Calculated properties

- trigonal Mo2S3Te [P3m1, trigonal], -3% biaxial strain in the (0001) plane: vdW-DF2 calculated lowest direct bandgap 1.129 eV
- trigonal Se [P3_121, trigonal], +2% biaxial strain in the (0001) plane, other dimensions held: HSE06 calculated lowest direct bandgap 1.327 eV [lab value: unstrained Se (P3221): smallest direct gap 1.95 eV (at an unstated temperature)]
- orthorhombic Pb2ZrTiO6 [Pmm2, orthorhombic]: r2SCAN calculated lowest direct bandgap 2.788 eV
- monoclinic HfSe2 [P2_1/c, monoclinic], +2% biaxial strain in the (100) plane, other dimensions held: HSE06@PBE calculated lowest direct bandgap 1.812 eV [lab value: unstrained HfSe2 (1T, P-3m1): smallest direct gap 2.02 eV (reflectivity)]